Calculated properties

compound & space group & system & method & remark & result & experiment \\
\hline
VWIn & P3m1 & - & MS-PBEl & - & density of states within about 0.2 eV of the Fermi level 0.271 states/eV per atom; mean Fermi velocity 4.732 10⁵ m/s & - \\
InAs & Fm-3m & on the lattice of InSb & DFT-PBEsol & without LO-TO splitting & top optical phonon 40 cm⁻¹ & unstrained InAs (F-43m): highest zone-centre phonon = 221.8 cm⁻¹ (polycrystal, 295 K, micro-Raman) \\